{"formula": "GdTiO3", "sg": "Pnma", "xc": "r2SCAN+U", "net magnetization [μB per atom]": 1.2, "experimental value": "saturation moment per atom 1.216 μB (single crystal, 5 K, vibrating-sample magnetometry at 9 T)"}